Computed values

Calculations on Ca2PF in Pmmn (+2% biaxial strain in the (001) plane) with MACE-MPA-0 (machine-learned potential) yield an energy difference ΔE with respect to the unstrained lattice of 4.954 meV/atom and an avg. in-plane stress (+ = tension) of 1.808 GPa.

With DFT-HSE06, we obtain for LuCuSi in P63mc (+1% biaxial strain in the (0001) plane) a volume of 17.6 Å³/atom. Measurements on unstrained LuCuSi (P63/mmc) find a volume of 17.33 Å³/atom (diffraction).

Calculations on Cd3HgSb4As4 in R3m (+4.5% biaxial strain in the (0001) plane, other dimensions held) with r²SCAN+D3(BJ)+SOC yield a mean density of states in a window of roughly ±0.4 eV centred on E<sub>F</sub> of 0.377 states/eV per atom and an avg. in-plane stress (+ = tension) of 3.717 GPa.

With DFT-PBEsol, we obtain for Ti3MoCN3 in R3m a volume of 9.5 Å³/atom.